DFT results

crystal; symmetry; case; theory; result; measured
SnReS4; P3m1; -; DFT-PBEsol; total magnetic moment per atom 0.1 Bohr magnetons per atom; -
θ-Al2O3; C2/m; +1% uniaxial strain along [010]; DFT-PBE; volume 10 A^3/atom; unstrained Al2O3 (C2/m): volume = 9.37 Å³/atom (diffraction)